DFT results

Within r2SCAN+rVV10 shifted to the HSE06 gap, K3TbY2S6 [C2/m] is found to have a refractive index in the long-wavelength limit of 2.15, an electronic dielectric constant of 4.61, a n(589 nm) of 2.24, an optical birefringence (λ → ∞) of 0.097, a birefringence at a wavelength of 589 nm of 0.122 and an Abbe number (ν_d) of 16.
Within r2SCAN shifted to the HSE06 gap, monoclinic titanium vanadium selenide Ti2VSe4 [Cm, No. 8] is found to have a refractive index in the long-wavelength limit of 3.98, an electronic dielectric constant of 15.9, a n(589 nm) of 3.73, an optical birefringence (λ → ∞) of 0.624, a birefringence at a wavelength of 589 nm of 0.658 and an E_onset (direct absorption, α = 1/μm) of 1.23 eV.
Within r2SCAN shifted to the HSE06 gap, Ca2SiS8O28 [P21/c] is found to have a refractive index in the long-wavelength limit of 1.58, an electronic dielectric constant of 2.51, a n(589 nm) of 1.60, an optical birefringence (λ → ∞) of 0.004, a birefringence at a wavelength of 589 nm of 0.004 and an Abbe number (ν_d) of 77.
Within r2SCAN shifted to the HSE06 gap, monoclinic sodium chromium tin selenide Na2Cr2SnSe6 [C2/m, No. 12] is found to have a refractive index in the long-wavelength limit of 2.80, an electronic dielectric constant of 7.86, a n(589 nm) of 3.68, an optical birefringence (λ → ∞) of 0.409, a birefringence at a wavelength of 589 nm of 1.136 and an E_onset (direct absorption, α = 1/μm) of 2.04 eV.
tetragonal Ba3In2O5F2 [I4/mmm, No. 139] was studied in r2SCAN shifted to the HSE06 gap, where its refractive index in the long-wavelength limit equals 1.86, its electronic dielectric constant equals 3.44, its n(589 nm) equals 1.89, its optical birefringence (λ → ∞) equals 0.026, its birefringence at a wavelength of 589 nm equals 0.031 and its Abbe number (ν_d) equals 35.
langbeinite-type K2Ni2(SO4)3 was studied in r2SCAN+U shifted to the HSE06 gap, where its refractive index in the long-wavelength limit equals 1.63, its electronic dielectric constant equals 2.67, its n(589 nm) equals 1.65, its Abbe number (ν_d) equals 68, its E_onset (direct absorption, α = 1/μm) equals 5.63 eV and its calculated onset–gap separation (E_onset − E_gap) equals 0.09 eV. Experimentally, it has a refractive index of 1.7 (at 450-650 nm).
Within r2SCAN+rVV10 shifted to the HSE06 gap, beta-cadmium(II) hydroxide is found to have a refractive index in the long-wavelength limit of 1.75, an electronic dielectric constant of 3.07, a n(589 nm) of 1.78, an optical birefringence (λ → ∞) of 0.083, a birefringence at a wavelength of 589 nm of 0.104 and an Abbe number (ν_d) of 35. Measurements on it find a refractive index of 1.7 (at 589 nm, least principal value).
monoclinic Nd2(HPO3)3·H2O [P21/c, No. 14] was studied in r2SCAN shifted to the HSE06 gap, where its refractive index in the long-wavelength limit equals 1.67, its electronic dielectric constant equals 2.79, its n(589 nm) equals 1.69, its optical birefringence (λ → ∞) equals 0.040, its birefringence at a wavelength of 589 nm equals 0.042 and its Abbe number (ν_d) equals 64.
orthorhombic C10H4ClNO2S2 [Pnma, No. 62] was studied in r2SCAN+rVV10 shifted to the HSE06 gap, where its refractive index in the long-wavelength limit equals 2.23, its electronic dielectric constant equals 4.95, its n(589 nm) equals 2.73, its optical birefringence (λ → ∞) equals 0.386, its birefringence at a wavelength of 589 nm equals 0.307 and its E_onset (direct absorption, α = 1/μm) equals 1.95 eV.
orthorhombic Rb6H4Se [Cmcm, No. 63] was studied in r2SCAN+rVV10 shifted to the HSE06 gap, where its refractive index in the long-wavelength limit equals 1.73, its electronic dielectric constant equals 2.98, its n(589 nm) equals 1.80, its optical birefringence (λ → ∞) equals 0.027, its birefringence at a wavelength of 589 nm equals 0.039 and its Abbe number (ν_d) equals 13.
rhombohedral ordered PbZr0.5Ti0.5O3 [R3, No. 146] was studied in r2SCAN shifted to the HSE06 gap, where its refractive index in the long-wavelength limit equals 2.37, its electronic dielectric constant equals 5.60, its n(589 nm) equals 2.45, its optical birefringence (λ → ∞) equals 0.077, its birefringence at a wavelength of 589 nm equals 0.091 and its Abbe number (ν_d) equals 22. Experimentally, PbZr0.5Ti0.5O3 (alloy, P4mm) has a refractive index of 2.54 (film, ellipsometry at 633 nm). Experimentally, PbZr0.5Ti0.5O3 (perovskite, P4mm) has an electronic permittivity of 5.64 (film, spectroscopic ellipsometry).
Within r2SCAN+rVV10 shifted to the HSE06 gap, monoclinic C10H8Cl2Fe [C2/c, No. 15] is found to have a refractive index in the long-wavelength limit of 1.80, an electronic dielectric constant of 3.26, a n(589 nm) of 1.83, an optical birefringence (λ → ∞) of 0.134, a birefringence at a wavelength of 589 nm of 0.159 and an Abbe number (ν_d) of 40.
monoclinic Bi4HgSeS6 [C2/m, No. 12] was studied in r2SCAN shifted to the HSE06 gap + spin-orbit coupling, where its refractive index in the long-wavelength limit equals 3.77, its electronic dielectric constant equals 14.2, its n(589 nm) equals 4.42, its optical birefringence (λ → ∞) equals 0.590, its birefringence at a wavelength of 589 nm equals 0.411 and its E_onset (direct absorption, α = 1/μm) equals 0.99 eV.
Cs2Bi2ZnSe5 [Pnma] was studied in r2SCAN+rVV10 shifted to the HSE06 gap, where its refractive index in the long-wavelength limit equals 2.77, its electronic dielectric constant equals 7.70, its n(589 nm) equals 3.26, its optical birefringence (λ → ∞) equals 0.271, its birefringence at a wavelength of 589 nm equals 0.752 and its E_onset (direct absorption, α = 1/μm) equals 2.15 eV.
BaMnFeF7 [C2/c] was studied in r2SCAN+U shifted to the HSE06 gap, where its refractive index in the long-wavelength limit equals 1.59, its electronic dielectric constant equals 2.54, its n(589 nm) equals 1.63, its optical birefringence (λ → ∞) equals 0.027, its birefringence at a wavelength of 589 nm equals 0.050 and its Abbe number (ν_d) equals 13.
orthorhombic barium tin oxide BaSn2O3 [Pnn2, No. 34] was studied in r2SCAN shifted to the HSE06 gap, where its refractive index in the long-wavelength limit equals 2.29, its electronic dielectric constant equals 5.23, its n(589 nm) equals 2.78, its optical birefringence (λ → ∞) equals 0.132, its birefringence at a wavelength of 589 nm equals 0.559 and its E_onset (direct absorption, α = 1/μm) equals 2.05 eV.
Within r2SCAN shifted to the HSE06 gap, monoclinic lithium tantalate [C2/m, No. 12] is found to have a refractive index in the long-wavelength limit of 1.95, an electronic dielectric constant of 3.81, a n(589 nm) of 1.99, an optical birefringence (λ → ∞) of 0.082, a birefringence at a wavelength of 589 nm of 0.087 and an Abbe number (ν_d) of 34. Experiment gives LiTaO3 (R3c) a refractive index of 2.18, an electronic permittivity of 4.73 (single crystal, at 500 nm, in the basal plane, square of index near 500 nm, not long-wavelength limit) and a size of the birefringence of 0.006 (single crystal, at 589 nm).
orthorhombic barium silver tin sulfide BaAg2SnS4 [I222, No. 23] was studied in r2SCAN shifted to the HSE06 gap, where its refractive index in the long-wavelength limit equals 2.42, its electronic dielectric constant equals 5.84, its n(589 nm) equals 2.59, its optical birefringence (λ → ∞) equals 0.140, its birefringence at a wavelength of 589 nm equals 0.174 and its E_onset (direct absorption, α = 1/μm) equals 2.80 eV.
monoclinic ordered Rb1.5K0.5RhO3 [C2/m, No. 12] was studied in r2SCAN shifted to the HSE06 gap, where its refractive index in the long-wavelength limit equals 1.83, its electronic dielectric constant equals 3.36, its n(589 nm) equals 2.44, its optical birefringence (λ → ∞) equals 0.385, its birefringence at a wavelength of 589 nm equals 1.575 and its E_onset (direct absorption, α = 1/μm) equals 2.14 eV.
orthorhombic bismuth zirconium sulfide Bi2ZrS5 [Cmcm, No. 63] was studied in r2SCAN shifted to the HSE06 gap + spin-orbit coupling, where its refractive index in the long-wavelength limit equals 3.23, its electronic dielectric constant equals 10.4, its n(589 nm) equals 4.16, its optical birefringence (λ → ∞) equals 0.343, its birefringence at a wavelength of 589 nm equals 0.951 and its E_onset (direct absorption, α = 1/μm) equals 1.72 eV.
Within r2SCAN+rVV10 shifted to the HSE06 gap, Cs5OBrCl2 [Immm] is found to have a refractive index in the long-wavelength limit of 1.64, an electronic dielectric constant of 2.69, a n(589 nm) of 1.67, an optical birefringence (λ → ∞) of 0.025, a birefringence at a wavelength of 589 nm of 0.030 and an E_onset (direct absorption, α = 1/μm) of 3.81 eV.
Within r2SCAN+rVV10 shifted to the HSE06 gap, monoclinic rubidium scandium hafnium sulfide Rb2Sc2HfS6 [C2/m, No. 12] is found to have a refractive index in the long-wavelength limit of 2.29, an electronic dielectric constant of 5.24, a n(589 nm) of 2.44, an optical birefringence (λ → ∞) of 0.185, a birefringence at a wavelength of 589 nm of 0.257 and an Abbe number (ν_d) of 10.
Within r2SCAN+rVV10 shifted to the HSE06 gap, rhombohedral calcium mercury bromide Ca3HgBr8 [R-3m, No. 166] is found to have a refractive index in the long-wavelength limit of 1.89, an electronic dielectric constant of 3.56, a n(589 nm) of 1.95, an optical birefringence (λ → ∞) of 0.035, a birefringence at a wavelength of 589 nm of 0.036 and an Abbe number (ν_d) of 19.
Within r2SCAN+rVV10 shifted to the HSE06 gap, monoclinic cerium yttrium bromide CeYBr5 [P21/m, No. 11] is found to have a refractive index in the long-wavelength limit of 2.45, an electronic dielectric constant of 6.01, a n(589 nm) of 2.27, an optical birefringence (λ → ∞) of 0.754, a birefringence at a wavelength of 589 nm of 0.347 and an E_onset (direct absorption, α = 1/μm) of 1.10 eV.